When unstrained SnSe (orthorhombic (GeS-type, Pnma)) is measured, the smallest direct gap is 1.07 eV (single crystal, 20 K, photoreflectance). When beta-tin monoselenide ((001)-plane biaxial strain: +1.5%) is calculated with M06-SX, the theoretical minimum vertical band gap is 0.961 eV.

When CdAlBr$_5$ [Immm] is calculated with hybrid DFT (HSE06), the theoretical minimum vertical band gap is 1.346 eV.

When C4O6 [P21/c] is calculated with HSE06+D3(BJ), the theoretical minimum vertical band gap is 4.902 eV and the median energy of optical transitions is 11.63 eV.

When Pb3MgS4 [Pmm2] is calculated with DFT-PBEsol, the theoretical minimum vertical band gap is 0.235 eV.

We ran HSE06+D3 on C$_{10}$H$_3$Br$_2$Cl$_2$IN$_2$ [P1] (P = 2 GPa) and found that its theoretical minimum vertical band gap is 3.987 eV and its direction-averaged hole mass m$_h$ (harmonic mean) is 4.379 m_0.

When Zn5S2SeTe2 [Cm] is calculated with hybrid DFT (HSE06), the theoretical minimum vertical band gap is 2.002 eV.

When KHgNO$_3$Cl$_2$ [P6$_3$/mmc] is calculated with DFT-PBEsol, the theoretical minimum vertical band gap is 3.126 eV.

When TeAsCl [P3m1] is calculated with rev-vdW-DF2, the theoretical minimum vertical band gap is 1.030 eV.

Experimentally, In2O3 (cubic, Ia-3) has a band gap of 2.8 eV. We ran r2SCAN+D4 on rh-indium(III) oxide and found that its theoretical minimum vertical band gap is 1.857 eV.

We ran DFT-PBEsol on Sr$_5$PbSe$_6$ [P-31m] and found that its theoretical minimum vertical band gap is 2.461 eV.

We ran revPBE0 on Zr3Pt2S7Se3 [P3m1] and found that its theoretical minimum vertical band gap is 2.013 eV.

Measurements on Mn4Si7 (P-4c2) find a smallest direct gap of 0.9 eV (film, optical absorption). When Mn4Si7 [P-4c2] (-0.8% uniaxial strain along [001]) is calculated with LAK, the theoretical minimum vertical band gap is 1.153 eV.

We ran DFT (r2SCAN) on BeCd$_3$SeTe$_3$ [Amm2] (in the unit cell of BeZn$_3$SeTe$_3$) and found that its theoretical minimum vertical band gap is 1.827 eV.

When ScInAlN$_3$ [P3m1] is calculated with DFT-PBEsol, the theoretical minimum vertical band gap is 0.987 eV.

When MgCdTe$_2$ [Amm2] is calculated with DSH, the theoretical minimum vertical band gap is 2.547 eV.

In the lab, InGaS3 (P61) shows a band gap of 2.73 eV (imaging spectroscopic ellipsometry). We ran hybrid DFT (HSE06) on InGaS$_3$ [P6$_1$] and found that its theoretical minimum vertical band gap is 3.272 eV.